DFT results

CaFe2Si4O12 [C2] by r²SCAN+U shifted to the HSE06 gap → refractive index (589 nm, 3° from c) 1.77, refractive index n_b at 589 nm 1.80, n (λ = 589 nm, E nearly ⊥ bc) 1.82
Ba4SiAt4 [C2/m] by r²SCAN+rVV10 → calculated minimum vertical gap between the valence and conduction bands 0.58 eV, calculated band gap in the presence of spin-orbit coupling 0.55 eV, calculated minimum direct band gap with spin-orbit coupling 0.57 eV
orthorhombic Zn5Pd5Sr2 [Pmmm] by r2SCAN → L* 82, CIELAB red-green coordinate a* 2, colour coordinate b* 8, chroma C* 8
triclinic La2Sb2O7 [P1] by r2SCAN → energy above hull (E_hull) 76 meV atom⁻¹, cohesion energy 5.53 eV/atom, crystallographic density D_x 6.33 g/cc, SOC-corrected formation energy -2.536 eV/atom
rhombohedral Ru4Zr3Sb [R-3m] by r2SCAN → density of states at the Fermi level 0.58 per eV per atom
tetragonal Tl3Ac2Ba [P4/mmm] by r2SCAN → ratio of absorption cross-section to particle volume for a small sphere suspended in water at wavelengths of 400 to 700 nm 24 μm²/μm³, ratio of absorption cross-section to particle volume for a small sphere suspended in water at wavelengths of 700 to 1350 nm 4.5 μm²/μm³
hexagonal RuYLa [P-62m] by r2SCAN → L* 81, CIELAB red-green coordinate a* 3, colour coordinate b* -2, chroma C* 4
Y3AgGeS7 [P63] by r2SCAN → calculated V(∂E_g^dir/∂V) 0.19 eV, hydrostatic bulk modulus 67.0 GPa
monoclinic Ti2Mn3Co3O16 [Cm] by r²SCAN+U → second-order elastic constant C46 1.2 GPa
monoclinic Os2Eu3O10 [C2/m], 151Eu Mössbauer spectrum by r2SCAN → average isomer shift relative to EuF3 -3.0 mm/s
monoclinic BiYS3 [P21/m] by r²SCAN+rVV10 → effective mass of holes normal to the (100) plane 0.43 m_0, hole effective mass along c 0.94 m_0, hole effective mass along b 1.7 m_0
monoclinic Y3LiSi2O8F2 [C2/c] by r2SCAN → average volume per atom 11.8 Å³/atom [lab value: volume = 11.80 Å³/atom (293 K, diffraction)]
cubic Mn2WHf [Fm-3m] by r2SCAN → Fermi-level DOS projected onto Hf 5d orbitals (per eV per Hf atom) 0.15, Fermi-level DOS projected onto W 5d orbitals (per eV per W atom) 0.15, Fermi-level DOS projected onto Mn 3d orbitals (per eV per Mn atom) 0.28
tetragonal PdRu2Nb [P4/mmm] by r2SCAN → ρλ along the worst axis 9.07 ×10⁻¹⁶ Ω m²
monoclinic IrLa2Ge2 [C2/m] by r2SCAN → E_f -0.95 eV/atom
VTe4 [P4/mcc] by r²SCAN+rVV10 → Bader volume averaged over V sites 11.5 Å3, Bader volume averaged over Te sites 33.8 Å3
monoclinic Pt8Ni2Nb [C2/m] by r2SCAN → Bader volume averaged over Nb sites 11.2 Å3, Bader volume averaged over Ni sites 10.3 Å3, Bader volume averaged over Pt sites 16.3 Å3
triclinic Al2ZnTe2Se2 [P1] by r²SCAN+rVV10 → avg. Bader charge (Zn) 0.71 e, avg. Bader charge (Al) 2.11 e, avg. Bader charge (Te) -1.14 e, avg. Bader charge (Se) -1.33 e
monoclinic BiHoRb2Se4 [P2/m] by r²SCAN+rVV10 → hole mass along the a-axis 0.37 m_0, hole effective mass along b 2.0 m_0, effective mass of holes along c* 5.2 m_0
triclinic C8H24Cu5N34 [P-1] by r²SCAN+rVV10 → copper 3d occupation number per atom 9.3, barycentre of the filled part of the Cu 3d band referenced to the valence band edge E_v -2.49 eV, carbon 2p occupation number per atom 3.0, barycentre of the filled part of the C 2p band referenced to the valence band edge E_v -5.65 eV, nitrogen 2p occupation number per atom 3.3, barycentre of the filled part of the N 2p band referenced to the valence band edge E_v -5.39 eV
triclinic CoLaN3 [P-1] by r2SCAN → incompressibility 73 GPa
triclinic C8H14AgNO5S [P-1] by r²SCAN with spin–orbit coupling → magnitude of the valence-band spin splitting 0.00 meV, valence-band spin-splitting coefficient α 0.00 eV Å, conduction-band spin splitting Δ_c 0.00 meV, CB spin-splitting coefficient α 0.00 eV Å
orthorhombic Pt2La3Ge3 [Cmcm] by r2SCAN → mean interband ε″ (800–2500 nm) 27
NH4B3O5 [C2/c] by r²SCAN shifted to the HSE06 gap → RI (long-wavelength limit) 1.59, electronic contribution to the dielectric constant 2.53, n at 589 nm 1.60, long-wavelength refractive-index anisotropy 0.070, birefringence at 589 nm 0.071, Abbe coefficient 95